Q: What does DFT (PBEsol) give for ZrMo5Ge2 in P-4m2?
A: The E<sub>f</sub> is -0.26 eV per atom.

Task: estimate the r2SCAN meta-GGA result for YLa<sub>2</sub>O<sub>3</sub> in C2/m.
Answer: cell volume per atom 16.0 Å³ per atom

Q: What does vdW-DF3-opt1 give for AgCu<sub>2</sub> in Cmcm?
A: The density of states within about 0.2 eV of the Fermi energy is 0.320 states/eV per atom.

Q: What does PET-MAD-S 1.6 (machine-learned potential) give for AlAuHf in P-6m2 (remark: without LO-TO splitting)?
A: The ω<sub>max</sub>(Γ) is 347 1/cm.

Q: What does PET-OMat-S (machine-learned potential) give for FeIr2Rh2 in Cm (remark: not the ground state)?
A: The polycrystalline transverse sound velocity is 3.333 km s⁻¹ and the Debye temperature from elastic wave velocities is 458.9 K.

Task: estimate the HSE06 hybrid DFT result for ordered Y<sub>3</sub>Al<sub>0.5</sub>Ga<sub>0.5</sub>Se<sub>2</sub> in C2/m.
Answer: cell volume per atom 24.7 Å³ per atom

Task: estimate the DFT (PBEsol) result for BaCuGa in P4/nmm.
Answer: min. optical phonon freq. at Γ (imag. as negative) 17.80 1/cm

Task: estimate the PBEsol+D3 result for In4SnO8 in C2/m (remark: doubtful: it relaxed to a cell whose proportions differ from the given one's by over 8%).
Answer: E<sub>f</sub> -1.60 eV per atom

Q: What does mBEEF give for HfPt6Si4 in P-6m2?
A: The density of states within about 0.4 eV of the Fermi energy is 0.296 states/eV per atom.

Experimentally, unstrained ScGdO3 (Pnma) has a highest zone-centre phonon of 669 cm⁻¹ (single crystal, polarized Raman scattering at room temperature).
Task: estimate the r2SCAN meta-GGA result for orthorhombic ScGdO<sub>3</sub> (+1% uniaxial strain along [100]) (remark: without LO-TO splitting).
Answer: ω<sub>max</sub>(Γ) 658 1/cm

Task: estimate the r2SCAN meta-GGA result for ZnPd<sub>3</sub> in Pm-3m (+1.5% biaxial strain in the (001) plane).
Answer: density ρ 10.96 g/cm3, average nearest-neighbor distance 2.724 Å, minimum first-shell coordination distance d<sub>min</sub> of Zn 2.724 Å, distance from zinc to the furthest atom in its first coordination sphere 2.779 Å and perpendicular strain ε<sub>⊥</sub> along the (001) normal -2.580 %

Task: estimate the BLYP result for CuBC<sub>4</sub>N<sub>4</sub> in P-43m.
Answer: cell volume per atom 16.5 Å³ per atom

Task: estimate the SevenNet-0 (machine-learned potential) result for Sn<sub>3</sub>FeRe<sub>2</sub> in Cmmm (on the lattice of Mn2FeSn3) (remark: without LO-TO splitting).
Answer: ω<sub>max</sub>(Γ) 241 1/cm

Q: What does TM give for Ta2GeSi3 in P4/nmm?
A: The cell volume per atom is 14.7 Å³ per atom.

Task: estimate the optPBE-vdW result for ordered Hf<sub>1.5</sub>Zr<sub>0.5</sub>S in P-3m1.
Answer: E<sub>f</sub> -1.10 eV per atom

Task: estimate the DFT (PBEsol) result for AgScBaS<sub>2</sub>Se in Cmcm (at 2 GPa) (remark: doubtful).
Answer: total (electronic + ionic) dielectric constant 23.7

Q: What does r2SCAN meta-GGA give for HfW3C2As2 in P3m1?
A: The theoretical bandgap is 0.00 eV.

Q: What does DFT-LDA give for HgSrSi in P6<sub>3</sub>/mmc (remark: without LO-TO splitting)?
A: The ω<sub>max</sub>(Γ) is 277 1/cm.

Q: What does PBEsol+DMFT give for Mg3MoAs4 in Pmn21?
A: The maximum long-time d-shell magnetic moment in the paramagnetic phase is 0.056 Bohr magnetons and the max. instantaneous d moment is 1.778 Bohr magnetons.

Q: What does HSE06 hybrid DFT give for ZrN in P-62m?
A: The min. optical phonon freq. at Γ (imag. as negative) is 133.5 1/cm.

Experimentally, unstrained Sr2WO5 (Pna21) has a band gap of 4.0 eV (powder, UV-vis diffuse reflectance).
Task: estimate the DSH result for Sr2WO5 in C2/c (+2.4% biaxial strain in the (001) plane).
Answer: theoretical bandgap 4.97 eV

Task: estimate the r2SCAN meta-GGA result for LaKTe<sub>2</sub> in R3m.
Answer: unit cell dimension a 4.678 Å, c lattice constant 25.21 Å, density ρ 4.518 g/cm3 and average nearest-neighbor distance 3.328 Å

In experiments on AuAl (monoclinic B31, P21/m), the resistivity is 12.4 μΩ cm. In experiments on AuAl (phase not stated), the resistivity is 12.4 μΩ cm.
Task: estimate the DFT (PBEsol) result for AuAl in P-3m1 (4 + 4 superlattice).
Answer: phonon-limited basal-plane resistivity at 300 K 8.635 μΩ-cm, ρ<sub>c</sub> (phonon-limited, 300 K) 8.618 μΩ-cm, EPC constant λ 0.396 and electronic mean free path at T = 300 K 12.64 nm

Task: estimate the HSE06 hybrid DFT result for SnIr<sub>2</sub>MnSc<sub>2</sub> in P-3m1.
Answer: elastic stiffness constant C<sub>13</sub> 80.58 GPa, elastic stiffness constant C<sub>33</sub> 252.9 GPa, elastic stiffness constant C<sub>44</sub> 45.61 GPa, largest single-site spin moment (m<sub>max</sub>) 4.394 Bohr magnetons, Poisson's ratio (Voigt–Reuss–Hill average) 0.324 and longitudinal sound velocity v<sub>l</sub> (polycrystalline) 4.597 km s⁻¹